First-principles data

crystal  symmetry  system  method  remark  result  expt.
SnFe₃Ge₂  No. 187  without spin polarization  r2SCAN  doubtful  electronic DOS in a window of about ±0.4 eV centered on the Fermi energy 1.611 states/eV per atom  -
Ba₂LaCu₃O₇  No. 47  -  PBEsol  -  electronic DOS in a window of about ±0.4 eV centered on the Fermi energy 0.427 states/eV per atom  -
ScFeGe  No. 189  FM  PBE  -  electronic DOS in a window of about ±0.4 eV centered on the Fermi energy 0.954 states/eV per atom; spin polarisation in the vicinity of the Fermi level -44.70 %; largest local spin magnetic moment μ_spin 1.981 μB  ScFeGe (P-62m): ordered moment = 0.53 μB (for Fe, at 4 K, by neutron diffraction, on a single crystal)
Ta₅HfC₃Si₃  No. 8  -3% (001) biaxial strain  r2SCAN  -  electronic DOS in a window of about ±0.4 eV centered on the Fermi energy 0.358 states/eV per atom  -
Nb₄CoP  No. 124  -  MS2  -  electronic DOS in a window of about ±0.4 eV centered on the Fermi energy 0.845 states/eV per atom  -
δ-MoN  No. 186  -1.5% (0001) biaxial strain, out-of-plane dimension fixed  PBE  -  electronic DOS in a window of about ±0.4 eV centered on the Fermi energy 0.410 states/eV per atom; energy relative to the unstrained structure 11.32 meV per atom; average in-plane stress (σxx + σyy)/2 (tensile > 0) -11.72 GPa  -
CuSnO₂  No. 6  -  r2SCAN+D3(BJ)  -  electronic DOS in a window of about ±0.4 eV centered on the Fermi energy 0.335 states/eV per atom  -
ReWS4  P-3m1  -  LDA  doubtful  electronic DOS in a window of about ±0.4 eV centered on the Fermi energy 0.436 states/eV per atom  -
InAg₃O₂  No. 67  -  LAK  -  electronic DOS in a window of about ±0.4 eV centered on the Fermi energy 0.091 states/eV per atom  -
HfSn₃Se₈  No. 221  -  r2SCAN  -  electronic DOS in a window of about ±0.4 eV centered on the Fermi energy 0.738 states/eV per atom  -
FeRu  Pm-3m  +2% biaxial strain in the (001) plane, other dimensions held  r2SCAN  -  electronic DOS in a window of about ±0.4 eV centered on the Fermi energy 0.982 states/eV per atom; largest local spin magnetic moment μ_spin 3.012 μB  -
Al₂WHfN₄  No. 156  at the lattice parameters of Cr₂WHfN₄  PBEsol  -  electronic DOS in a window of about ±0.4 eV centered on the Fermi energy 0.217 states/eV per atom  -